{"formula": "CdCr2O5", "sg": "Cmcm", "xc": "PBE+U", "lattice parameter a [Å]": 3.651, "b-axis lattice constant [Å]": 10.21, "lattice constant c [Å]": 10.63}
{"formula": "half-Heusler ZnLiP", "case": "+2.25% [110] uniaxial strain", "xc": "DFT-PBE", "average electron effective mass [mₑ]": 0.34}
{"formula": "Zr2SrBaO6", "sg": "Imm2, #44", "case": "at 20 GPa", "xc": "DFT-r2SCAN", "average volume per atom [Å3/atom]": 13.0}
{"formula": "ZrCl4", "sg": "P2/c, #13", "case": "+1.2% [100] uniaxial strain", "xc": "PBE+D3(BJ)", "lowest zone-centre optic mode frequency (negative when imaginary) [cm^-1]": 39.56, "average electronic part of the relative permittivity": 3.353, "orientationally averaged refractive index in the long-wavelength limit": 1.831}
{"formula": "Os2ZrMgC4", "sg": "P4mm, #99", "case": "(110) in-plane biaxial strain of +2%, no out-of-plane cell relaxation", "xc": "CHGNet 0.3.0 (machine-learned potential)", "energy relative to the unstrained structure [meV per atom]": 14.01, "average in-plane stress (σ_xx + σ_yy)/2 (tensile > 0) [GPa]": 8.704}
{"formula": "wurtzite ZnS", "sg": "P63mc, #186", "case": "-3% [11-20] uniaxial strain", "xc": "DFT-PBEsol", "lowest zone-centre optic mode frequency (negative when imaginary) [cm^-1]": 69.77, "average electronic part of the relative permittivity": 6.013, "observed": "unstrained ZnS (cubic, F-43m): electronic permittivity 5.13"}
{"formula": "InCr2LiF8", "sg": "I422, #97", "case": "biaxially strained by -1.2% in the (001) plane", "xc": "CHGNet 0.3.0 (machine-learned potential)", "average volume per atom [Å3/atom]": 12.2}
{"formula": "CdSnS2", "case": "2D sheet, in the unit cell of SnCdSe2", "xc": "DFT-r2SCAN", "remark": "doubtful", "conduction band minimum below the vacuum level [eV]": 4.21}
{"formula": "rock-salt ScP", "sg": "Fm-3m", "case": "at 4 GPa", "xc": "DFT-PBEsol", "lattice parameter a [Å]": 5.189, "density [g cm⁻³]": 3.610, "⟨d_NN⟩ [Å]": 2.594, "shortest P nearest-neighbour distance [Å]": 2.594, "largest P–ligand distance in the first coordination shell [Å]": 2.594, "relative volume change [%]": -3.501, "observed": "ScP (Fm-3m) at ambient pressure: a = 5.312 Å (X-ray diffraction), density 3.364 g/cm³ (X-ray)"}
{"formula": "HfTi2GeO8", "sg": "Pmmm", "xc": "DFT-PBE", "remark": "doubtful: it includes the strain energy of another functional's geometry", "ΔH_f [eV per atom]": -2.73}
{"formula": "AlGaIn2P4", "sg": "P3m1, #156", "case": "in the unit cell of In2GaAlAs4", "xc": "DFT (LDA)", "remark": "doubtful: the gap is so narrow that the bands may be crossed or inverted", "calculated E_g [eV]": 0.02, "observed": "unstrained Al0.25Ga0.25In0.5P (alloy, F-43m): band gap 2.25 eV (disordered alloy, at direct-indirect crossover composition)"}
{"formula": "NbMoRhCo", "sg": "Pmmm", "case": "at 7.5 GPa", "xc": "DFT-PBE", "average volume per atom [Å3/atom]": 14.0}
{"formula": "CdZnS2", "sg": "P3m1", "case": "-1.2% uniaxial strain along [1-100]", "xc": "DFT-PBEsol", "average volume per atom [Å3/atom]": 21.7}
{"formula": "NiCoFe2", "sg": "P4/mmm, #123", "xc": "EAM (force field)", "stiffness matrix element C44 [GPa]": 116.1}
{"formula": "MnCrTe2", "sg": "Pmma, #51", "case": "starting from the Pmma phase", "xc": "DFT-r2SCAN", "remark": "doubtful: it relaxed to a cell whose proportions differ from the given one's by over 8%", "average volume per atom [Å3/atom]": 24.4}
{"formula": "Ni3Pd3FeMn", "sg": "Amm2, #38", "case": "biaxially strained by +1.5% in the (001) plane", "xc": "PET-OMat-S (machine-learned potential)", "energy relative to the unstrained structure [meV per atom]": 3.294, "average in-plane stress (σ_xx + σ_yy)/2 (tensile > 0) [GPa]": 2.599}